Calculated properties

CuAlSnSe4 (I-4), (001) surface, against: TiO2; r2SCAN+rVV10; ionisation potential from a semi-local functional 5.16 eV; semi-local DFT electron affinity (EA) 4.24 eV
rhombohedral Al2 B2 Hg1 O7 (R32, no. 155); r2SCAN+rVV10, averaged at 300 K; average hole effective mass 4.68 m_e
⅓ As + ⅓ F + ⅓ Sb on Ge(111) at +3% strain; DFT-PBEsol; energy of grafting -0.255 eV per site
trigonal La2 O2 Se1 (P-3m1, no. 164); DFT-HSE06; theoretical E_g (direct) 3.65 eV
Mo2O5Cl2 (P-1); r2SCAN+U+rVV10; cell volume per atom 17 Å³/atom
SnSe grown at 300 °C with anion share 1, incorporating 30% SnS and 10^18.57 sodium atoms per cm³; HSE (33% exact exchange) defect energies in mass action (remark: in holes, at the solubility limit); log₁₀ of the upper limit on doping in cm⁻³ 18.84
Sr2AlNbO6 (P-3m1); DFT-r2SCAN; net spin moment 0.0 μB/atom
orthorhombic Li1 Mg1 Pd1 (Pbam, no. 55), non-spin-polarized; DFT-r2SCAN; E_f -0.5 eV/atom
CuAlO2, doped with 10^20.6 cm⁻³ Mg, grown at 910 °C with anion share 0.7 and copper share 1 and 10^0 bar of hydrogen, annealed at 600 °C; our DFT code (r2SCAN) (remark: hydrogen from H2 or its compound with the anion, whichever gives it the lower chemical potential); log₁₀ of the hole density in cm⁻³ 19.00; common logarithm of the compensating charge per cubic centimetre 12.56; supersaturation of the dopant -0.583 eV
2H-BaNiO3; DFT-r2SCAN; cell volume per atom 13 Å³/atom; vs experiment: volume = 13.20 Å³/atom (diffraction)
KCuH2 (I-42d); DFT-HSE06; theoretical VBM–CBM gap 3.4 eV
1-µm-thick In2AsP layer doped at 1 × 10¹⁵ cm⁻³; DFT-PBEsol; formation energy with respect to the binary compounds 5.9 meV/atom
hexagonal In1 Y2 (P63/mmc, no. 194); DFT-PBE; cell volume per atom 29 Å³/atom; vs experiment: volume = 28.26 Å³/atom (diffraction)
threefold vacancy beside Ti and Mg in HfO2 at Δμ(O) = −2 eV; VASP (PBEsol, Makov-Payne) (remark: Fermi level 2 eV below the conduction edge); formation energy E_f 1.81 eV
knock-on displacement of germanium in SiC; DFT-PBEsol; pair relaxation volume ΔV_rel 13.0 Å³
CdTe grown at 420 °C and anion share 0.2 with As and Cl doping concentrations of 10^17.3 and 10^16.8 cm⁻³; VASP (PBEsol) (remark: in holes, at the solubility limit); log₁₀ of the upper limit on doping in cm⁻³ 18.46